crystal	space group	case	theory	remark	calculated energy gap [eV]	measured
ordered HgS₀.₁₂₅Te₀.₈₇₅	Pmmm	-	revTPSS	-	0.00	-
ZnCdTe2	R3m	+1.5% biaxial strain in the (0001) plane	GGA-PBE	-	0.63	-
Nb₃RuCN₂	I4mm	at 6 gigapascals	rVV10	-	0.00	-
Al₃PAs₂	P3m1	-	MS2	-	1.73	-
caesium lead chloride (CsPbCl₃)	R3m	under biaxial strain of +1% in the (0001) plane, other dimensions fixed	HSE06@PBE	-	2.57	-
defect chalcopyrite CdAl₂Te₄	-	under biaxial strain of -3% in the (001) plane	r²SCAN+rVV10	-	1.73	-
Zr₂SnPtS₈	C2/m	under biaxial strain of +2.4% in the (100) plane, other dimensions fixed	vdW-DF2	-	0.55	-
ferroelectric lithium metaniobate	-	under biaxial strain of +3% in the (0001) plane	GGA-PBE	-	3.43	unstrained LiNbO3 (R3c): band gap 4.19 eV (ultraviolet reflectivity)
HfO2	P42/nmc	-	r²SCAN0	-	7.44	HfO2 (phase not stated): band gap 6.0 eV (gate oxide)
Ba₂BiTaO₆	R3̄	under biaxial strain of +2% in the (0001) plane, other dimensions fixed	GGA-PBE	-	2.62	Ba2BiTaO6 (R-3): band gap 3.2 eV (film, 40 nm, optical absorption)
SnGeO4	Cmmm	-	GW (G₀W₀@PBE)	-	2.09	-
chalcopyrite copper aluminium disulphide	-	under uniaxial strain of +1% in the [100] direction	GGA-PBEsol	-	1.56	unstrained CuAlS2 (chalcopyrite, I-42d): band gap 3.49 eV
CaSnS₂	Cmmm	-	r²SCAN	doubtful: the cell's symmetry or starting geometry may have kept it from a lower structure	0.00	-
ordered Sc₀.₅In₀.₅N	P4/mmm	under uniaxial strain of +3.6% in the [110] direction	HSE	-	1.18	-
LaCuS₂	P2₁/c	under uniaxial strain of +1% in the [010] direction	HSE	-	2.17	-
Sr₂RuNbO₆	P4/mmm	-	GGA-PBEsol	-	0.00	-
GaAlBN3	P3m1	-	GW (G₀W₀@PBE)	-	4.02	-
antifluorite dipotassium selenide	Fm3̄m	-	HSE	-	2.89	-
K₂CuSbCl₆	Fm3̄m	-	HSEsol	-	1.55	-
PtFe	R-3m	-2% biaxial strain in the (0001) plane	r²SCAN	not the ground state	0.00	unstrained PtFe (P4/mmm): band gap 0 eV (metallic, no gap)
Ge₃As₄	P31c	-	PBEsol0	-	0.69	-
LaFeSi	P4/nmm	at 10 gigapascals	GGA-PBE	-	0.00	-
wurtzite germanium carbide	P6₃mc	-	GGA-PBE	-	2.34	-
ordered Sc₀.₆Al₀.₂Ga₀.₂N	Imm2	under biaxial strain of +0.75% in the (010) plane	HSE	-	1.97	-
CsCl-type NiTi	-	-	RPBE	-	0.00	band gap 0 eV (austenite, metallic, no gap)
Ru₂MoSi₆	Immm	-	GGA-PBEsol	-	0.00	-
Hf3S5Se	P3m1	-	optB88-vdW	-	0.52	Hf3S5Se (alloy, P-3m1): band gap 1.73 eV (300 K, optical absorption edge)
h-boron nitride	-	under uniaxial strain of -0.75% in the [11̄00] direction	PBE0@PBE	-	5.58	unstrained BN (h-BN, P63/mmc): band gap 6.1 eV
cubic barium metatitanate	-	-	HSE	-	3.12	band gap 3.41 eV (thermal gap from high-temperature equilibrium conductivity (above 600 C), conductivity minimum vs PO2)
Nb₆AlSiC₄	P6̄m2	-	TPSS	-	0.00	-
Pb2TiSnO6	I4/m	-	r²SCAN	-	2.73	-
Ge2As2STe4	R3m	+2% biaxial strain in the (0001) plane	HSE	-	0.60	-